According to PBEsol, half-Heusler yttrium platinum antimonide (uniaxial strain ∥ [111]: -2.25%) has a volume per atom of 22.9 Å³/atom. Experimentally, unstrained YPtSb (F-43m) has a volume of 23.05 Å³/atom (diffraction).
According to r²SCAN, Ag2 Au1 Cu3 In3 Y3 (#44) has a volume per atom of 19.6 Å³/atom.
According to TM, Br1 Ca4 I1 N2 (#166) has a volume per atom of 21.4 Å³/atom.
At the r²SCAN level, Ag2 Cl6 Rb1 Y1 (#148) shows a volume per atom of 31.6 Å³/atom.